DFT results

formula & space group & case & method & remark & result & experiment \\
\hline
chromium triiodide & - & two-dimensional structure & PBEsol & - & electron affinity 4.4 eV & - \\
monoclinic Mg$_{3}$GeO$_{4}$ & Cm & - & rev-vdW-DF2 & - & mean distance from the Mg site to its 4 nearest neighbours 2.098 Å & - \\
Cr2CoP3 & Pm & - & PBE & - & magnetic moment 0.1 μB/atom & - \\
wurtzite indium phosphide & - & +1.5% uniaxial strain along [0001] & r²SCAN & without LO-TO splitting & highest zone-center phonon 325 cm-1 & unstrained InP (zinc blende, F-43m): highest zone-centre phonon 305 cm⁻¹ (single crystal, 300 K, Raman scattering) \\
hexagonal InBNSb & P$\bar{6}$m2 & - & PBE+D3(BJ) & - & elastic constant C44 6.33 GPa & - \\
monoclinic ordered Mg$_{0.375}$Zn$_{0.625}$O & Pm & -1% uniaxial strain along [001] & PW91 & - & calculated smallest direct gap 1.787 eV & - \\
hexagonal ordered Ba$_{0.5}$Sr$_{0.5}$PtO$_{3}$ & P$\bar{6}$m2 & - & r²SCAN & - & formation energy -1.7 eV/atom & - \\
Nd2O2Te & P-3m1 & - & PBEsol & - & volume 20 Å³/atom & Nd2O2Te (I4/mmm): volume 20.75 Å³/atom (diffraction) \\